Calculated properties

Al4PAs3 (Cm) | PBEsol (remark: without LO-TO splitting) | top optical phonon: 404 cm⁻¹
Y3Ag2AuMg3 (Amm2) | r2SCAN | density of states within about 0.2 eV of the Fermi level: 0.883 states/eV per atom
ordered Si₀.₅Ge₀.₅ (Pnma), ε_[010] = +2%, uniaxial | PBE | volume: 22.3 Å³ per atom
ordered Mg₀.₂₅Zn₀.₇₅O (Pmc2₁), Pmc21 configuration, 33% heteroatomic pairs | RPBE (remark: doubtful: it includes the strain energy of another functional's geometry) | energy relative to the Pmn21 order: -1.193 meV/atom
ordered Ge₀.₇₅Sn₀.₂₅ (P3m1) | RPBE | density of states within about 0.2 eV of the Fermi level: 0.077 states/eV per atom
InAgSi2O6 (I-42m), at 4 GPa | PBE | lattice constant a: 5.064 Å | lattice constant c: 7.302 Å | density: 6.647 g/cm³ | mean distance to the nearest neighbour: 1.925 Å | shortest distance from Si to its first shell of neighbours: 1.825 Å | longest distance from Si to its first shell of neighbours: 1.839 Å
4H-ZnS (P63mc), +1.5% biaxial strain in the (0001) plane, other dimensions held | HSE06@PBE | calculated smallest direct gap: 3.442 eV [experiment: unstrained ZnS (4H, P63mc): band gap 3.85 eV]
4H-SiC (P63mc), at 7.5 GPa | PBEsol | volume: 10.0 Å³ per atom [experiment: SiC (24-layer polytype, R3m) at ambient pressure: volume 10.37 Å³/atom (diffraction)]